Simulation summary

Crystal & Space group & Case & Theory & Remark & Result & experiment \\
\hline
zircon-type ScPO4 & I41/amd & - & BLYP & - & mean atomic volume 11.0 Å3/atom & volume = 10.43 Å³/atom (diffraction) \\
hexagonal uranium diboride (UB2) & P6/mmm & - & r2SCAN-L & - & magnetic moment 0.00 μB/atom & - \\
calomel (dimercury dichloride) & - & - & GGA-PBE & the highest of several in any direction & longitudinal optical phonon frequency at the Γ point 284 cm-1 & - \\
tetragonal ytterbium orthovanadate (YbVO4) & I4_1/amd & - & HSE & - & magnetic moment 0.17 μB/atom & - \\
hexagonal AgGdGe & P-62m & - & RPBE & - & mean atomic volume 22.2 Å3/atom & volume = 20.92 Å³/atom (diffraction) \\
L21 VRu2Ge & - & - & r2SCAN0 & - & unit-cell edge length a 5.946 Å & - \\
orthorhombic NaGe3P3 & Pmc2_1 & - & B3LYP & - & mean atomic volume 24.2 Å3/atom & volume = 22.51 Å³/atom (93 K, diffraction) \\
monoclinic yttrium(III) chloride (YCl3) & C2/m & - & r2SCAN+rVV10 & - & mean atomic volume 30.0 Å3/atom & volume = 31.05 Å³/atom (diffraction) \\
beta-silver(I) iodide & P6_3mc & - & GGA-PBE & - & mean atomic volume 36.4 Å3/atom & volume = 34.03 Å³/atom (diffraction) \\
triclinic BiAgP2S6 & P-1 & structure from r2SCAN with the rVV10 vdW correction & r2SCANh & - & theoretical band gap 1.92 eV & band gap = 1.7 eV (powder, 295 K, diffuse reflectance) \\
cubic strontium nitrate (Sr(NO3)2) & Pa-3 & - & BEEF-vdW & - & bulk modulus B 28 GPa & bulk modulus = 33.7 GPa (at 293 K) \\
alpha-manganese monosulfide & - & - & optB86b-vdW & - & E_f -0.60 eV/atom & formation enthalpy = -213 kJ/mol (298 K) \\
rock-salt RbCl & Fm-3m & - & r²SCAN & - & zone-center TO phonon frequency 117 cm-1 & zone-centre TO phonon = 118 cm⁻¹ (single crystal, far-infrared absorption) \\
orthorhombic CuSe3Br & Pmna & - & rev-vdW-DF2 & - & bulk modulus B 23 GPa & - \\
C14 TiCr2 & P63/mmc & - & revTPSS & - & E_f -0.06 eV/atom & - \\
AlB2-type manganese diboride & P6/mmm & - & r²SCAN & - & compressional wave velocity vp 8.81 km s⁻¹; shear-wave speed 5.55 km s⁻¹; Debye temperature 901 K & Debye temperature = 632 K (calorimetric, low-temperature specific heat) \\